Calculated properties

Na2AgAuSe2 in P-6m2
functional: r2SCAN
volume per atom: 22.7 Å³/atom

calcium monosulfide in R3m
functional: PET-MAD-S 1.6 (machine-learned potential)
volume per atom: 23.4 Å³/atom
expt.: CaS (Fm-3m): volume = 23.03 Å³/atom (diffraction)

PtRhWV in Pmmm, shear strain of +1.5% between the [100] and [001] directions
functional: HSE06
computed electronic band gap: 0.00 eV

Pb5Se4Te in R-3m, (0001)-plane biaxial strain: +2%, cell clamped out of plane
functional: r2SCAN
E_strained − E_unstrained: 8.063 meV/atom
avg. in-plane stress (+ = tension): 2.031 GPa

Mn2InGe in I4mm
functional: PBEsol
volume per atom: 14.6 Å³/atom

AlLaPAs in Cm
functional: HSE06
computed electronic band gap: 0.60 eV

alpha-quartz GeO2 in P3121
functional: PBEsol
static ε_r: 6.4
expt.: GeO2 (P42/mnm): static permittivity = 14.5 (single crystal, in the basal plane, infrared reflectance)

Na2RbP in Pmmn, lattice fixed to that of CsNa2P
functional: HSE06
computed electronic band gap: 0.62 eV

LiNa2H3I2ClBr3 in P1
functional: r2SCAN
average ε_∞: 2.628
orientationally averaged refractive index in the long-wavelength limit: 1.621

PbSe2 in Pa-3, -1.2% biaxial strain in the (111) plane
functional: LDA
computed electronic band gap: 0.33 eV

Al5GaPAs5 in P3m1
functional: HSE06
computed smallest direct gap: 2.090 eV

Cd3Be2STe4 in Imm2, 2 GPa
functional: PBEsol
volume per atom: 25.7 Å³/atom